Calculated properties

At the revTPSS level, CdCr₂Se₄ spinel shows a magnetic moment of 0.9 μB/atom. In experiments on it, the saturation moment per atom is 0.803 μB (spinel).
At the revPBE+D3 level, YNi2B2C [I4/mmm] shows a magnetic moment of 0.0 μB/atom.
According to r2SCAN+D3, orthorhombic YbFeO₃ (remark: in its own antiferromagnetic order) has a magnetic moment of 0.0 μB/atom. Experiment gives YbFeO3 (Pnma) a saturation moment per atom of 0.009 μB (orthoferrite, in a saturating field, weak ferromagnetic moment of canted antiferromagnet).
At the RPBE level, kagome CsTi₃Bi₅ shows a magnetic moment of 0.0 μB/atom.
According to rev-vdW-DF2, Heusler Mn₂VGa [#225] has a magnetic moment of 0.5 μB/atom. As measured, it has a saturation moment per atom of 0.45 μB (polycrystal, 5 K, SQUID VSM magnetisation).
At the r2SCAN+rVV10 level, MnB₄ [#14] (remark: in its own antiferromagnetic order) shows a magnetic moment of 0.0 μB/atom.
According to r2SCANh, Sc₂Al [#194] has a magnetic moment of 0.3 μB/atom.
According to rVV10, CeCoIn₅ [#123] has a magnetic moment of 0.1 μB/atom.
At the HSE06+D3 level, UAs₂ [#129] (remark: in its own antiferromagnetic order) shows a magnetic moment of 0.0 μB/atom.
At the PBE+D3 level, CeCo3B2 [P6/mmm] shows a magnetic moment of 0.0 μB/atom.
According to r2SCAN0, C15 LaRh₂ has a magnetic moment of 0.0 μB/atom.
At the PBE+U level, cubic elpasolite Cs₂KMnF₆ shows a magnetic moment of 0.4 μB/atom.
According to LAK, B1 GdN has a magnetic moment of 3.5 μB/atom. As measured, it has a saturation moment per atom of 3.5 μB.
According to vdW-DF-cx, Ba₂GdInTe₅ [#36] (remark: in its own antiferromagnetic order) has a magnetic moment of 0.0 μB/atom.
According to revPBE+D3, rock-salt VO [Fm-3m] (remark: in its own antiferromagnetic order) has a magnetic moment of 0.0 μB/atom.
According to rVV10, CsCl-type ScIr has a magnetic moment of 0.0 μB/atom.
According to HSE06+D3, KEuPSe₄ [#11] (remark: in its own antiferromagnetic order) has a magnetic moment of 0.0 μB/atom.
At the rev-vdW-DF2 level, Co₂FeGa [#225] shows a magnetic moment of 1.3 μB/atom. Experimentally, it has a saturation moment per atom of 1.292 μB.
According to DFT (r2SCAN), L12 TmPt₃ (remark: 4f moments left out) has a magnetic moment of 0.0 μB/atom.
According to DFT-LDA, B1 YbAs has a magnetic moment of 0.0 μB/atom.
At the DFT (PBEsol) level, cubic Gd₂O₃ shows a magnetic moment of 0.0 μB/atom.
According to r2SCAN+rVV10, C15 LaPt2 [Fd-3m] has a magnetic moment of 0.0 μB/atom.
According to RPBE, Zr₂Co [#140] has a magnetic moment of 0.0 μB/atom.
According to PBE+D3, Ni31Si12 [P321] has a magnetic moment of 0.0 μB/atom.
According to rVV10, C15 TaCo₂ has a magnetic moment of 0.2 μB/atom.
According to DFT (PBEsol), C40 NbSi2 [P6222] has a magnetic moment of 0.0 μB/atom.
According to rVV10, rock-salt EuS has a magnetic moment of 3.5 μB/atom. In experiments on EuS (Fm-3m), the saturation moment per atom is 3.4 μB.
At the hybrid DFT (HSE06) level, HfAu₂ [#139] shows a magnetic moment of 0.1 μB/atom.
According to vdW-DF3-opt2, α-Na₂IrO₃ has a magnetic moment of 0.2 μB/atom.
According to PBE+D3, Heusler Ni2HfAl [Fm-3m] has a magnetic moment of 0.0 μB/atom.
At the rVV10 level, B2 LuIr [Pm-3m] shows a magnetic moment of 0.0 μB/atom.
At the vdW-DF3-opt2 level, CrOCl [Pmmn] (remark: in its own antiferromagnetic order) shows a magnetic moment of 0.0 μB/atom.